First-principles data

Task: estimate the PBEsol result for LuF$_3$ (space group No. 165).
Answer: lattice parameter a 6.557 Å, cell length c 6.755 Å, ρ$_{calc}$ 9.188 g/cc, mean nearest-neighbour (NN) spacing 2.222 Å, shortest bond length from Lu to its first coordination sphere 2.189 Å and distance from Lu to its farthest first-shell neighbor 2.387 Å
When LuF3 (Pnma) is measured, the density is 8.44 g/cm³.

Q: What does PBEsol give for 6H-CdI2 (space group P3m1) (remark: doubtful: it includes the strain energy of another functional's geometry)?
A: The energy relative to the R-3m phase is 0.10 meV per atom.

Q: What does r²SCAN+rVV10 give for SnGeO$_2$ (space group No. 99)?
A: The E − E(P4/nmm ordering) is 4.369 meV per atom.

Q: What does PBE give for AlIn$_5$Sb$_6$ (space group No. 156)?
A: The enthalpy of formation is -0.12 eV per atom.

Task: estimate the rev-vdW-DF2 result for orthorhombic GeS.
Answer: calculated min. direct gap 1.169 eV
In the lab, it shows a smallest direct gap of 1.59 eV (single crystal, 295 K, photoreflectance).

Task: estimate the SevenNet-0 (machine-learned potential) result for HgCu7S6Te2 (space group P3m1).
Answer: enthalpy of formation -0.12 eV per atom

Task: estimate the r²SCAN+D3(BJ) result for TiO$_2$ (space group No. 180) (remark: doubtful).
Answer: hole effective mass m$_h$* harmonically averaged over directions 1.738 m₀
When TiO2 (anatase, I41/amd) is measured, the hole mass is 0.8 m_e.

Q: What does HSE06@PBE give for Zr$_2$SnBaO$_6$ (space group No. 25)?
A: The calculated E$_{gap}$ is 4.19 eV.

Task: estimate the GLLB-SC result for AlRbSiO$_4$ (space group No. 173).
Answer: calculated min. direct gap 8.542 eV

Task: estimate the PET-OMat-S (machine-learned potential) result for Pb$_3$Si (space group No. 156) (remark: doubtful: it relaxed to a cell whose proportions differ from the given one's by over 8%).
Answer: C$_{44}$ 4.17 GPa

Task: estimate the PET-MAD-S 1.6 (machine-learned potential) result for In2GaAl2Sb5 (space group R3m) (+0.5% uniaxial strain along [1-100]).
Answer: mean atomic volume 31.6 Å3/atom

Task: estimate the HSE06 result for SnGe$_3$Se$_3$Te (space group No. 6).
Answer: calculated E$_{gap}$ 0.91 eV

Q: What does PBEsol give for Zn$_2$MgO$_3$ (space group No. 146) (+1.6% (0001) biaxial strain)?
A: The m$_e$* is 0.22 m₀.

Task: estimate the PBEsol result for TiBi₂AlO₆ (space group R3̄, no. 148).
Answer: density of states N(E) averaged over approximately E$_F$ ± 0.2 eV 0.319 states/eV per atom

Task: estimate the LAK result for LiSbTe2 (space group R-3m).
Answer: hole effective mass m$_h$* harmonically averaged over directions 0.606 m₀

Task: estimate the PBEsol result for PbSnS2 (space group Cm) (-1.5% biaxial strain in the (010) plane).
Answer: distance from Sn to its farthest first-shell neighbor 2.891 Å and ε$_{zz}$ (z normal to the (010) plane) 1.162 %

Q: What does PBE+U give for Cd2NiTa2O8 (space group C2/c)?
A: The mean atomic volume is 12.6 Å3/atom.

Q: What does MACE-MPA-0 (machine-learned potential) give for CdSc2PbO6 (space group P-6m2) (remark: without LO-TO splitting)?
A: The highest-frequency Γ mode without LO–TO splitting is 580 cm-1.

Task: estimate the PET-OMAD-S (machine-learned potential) result for Zn$_{17}$Lu$_2$ (space group No. 166).
Answer: mean atomic volume 15.0 Å3/atom
In experiments on it, the volume is 15.85 Å³/atom (diffraction).

Q: What does PBE give for CsPbF3 (space group Amm2)?
A: The enthalpy of formation is -2.53 eV per atom.

Task: estimate the PBEsol result for Zr$_2$HfN$_3$ (space group No. 63).
Answer: density of states N(E) averaged over approximately E$_F$ ± 0.4 eV 0.310 states/eV per atom

Task: estimate the PBE result for SnSi$_2$ (space group No. 44) (shear strain of +3.38% between the [010] and [001] directions).
Answer: calculated min. direct gap 0.647 eV

Task: estimate the PBEsol result for Na4TeO5 (space group P-1) (+3.6% biaxial strain in the (001) plane, other dimensions held).
Answer: strain energy E$_s$ 11.88 meV per atom and average in-plane stress (tensile positive) 4.140 GPa

Q: What does PBE give for Ga$_2$NP (space group No. 156)?
A: The mean atomic volume is 16.1 Å3/atom.

Q: What does r2SCAN give for Al$_3$GaIn$_2$N$_6$ (space group No. 157)?
A: The hole effective mass m$_h$* harmonically averaged over directions is 0.521 m₀.

Task: estimate the PBEsol result for Zn2STe (space group P3m1) (remark: doubtful: the gap is so narrow that the bands may be inverted).
Answer: m$_e$* 0.10 m₀

Task: estimate the PBE result for zabuyelite (Li$_2$CO$_3$) (remark: without LO-TO splitting).
Answer: highest-frequency Γ mode without LO–TO splitting 1449 cm-1
In the lab, it shows a highest zone-centre phonon of 1468 cm⁻¹ (powder, ATR infrared spectroscopy).

Q: What does LAK give for GaFe$_2$ (space group No. 65)?
A: The calculated E$_{gap}$ is 0.00 eV.

Task: estimate the PET-MAD-S 1.6 (machine-learned potential) result for AlB$_2$P$_3$ (space group No. 42) (remark: doubtful: it includes the strain energy of another functional's geometry).
Answer: enthalpy of formation 0.05 eV per atom

Q: What does PBEsol give for CuNaCs$_2$O$_2$ (space group No. 12)?
A: The compression modulus is 11 GPa.

Task: estimate the PBE result for GaAlNSb (space group No. 7) (+1% [001] uniaxial strain).
Answer: lattice parameter a 6.563 Å, b lattice parameter 7.886 Å, cell length c 5.808 Å, ρ$_{calc}$ 5.137 g/cc, mean nearest-neighbour (NN) spacing 2.120 Å and shortest bond length from N to its first coordination sphere 1.904 Å

Task: estimate the PBEsol result for InGaPAs (space group Cm) (-0.75% uniaxial strain along [010]).
Answer: distance from P to its farthest first-shell neighbor 2.554 Å and strain averaged over the two transverse directions 0.189 %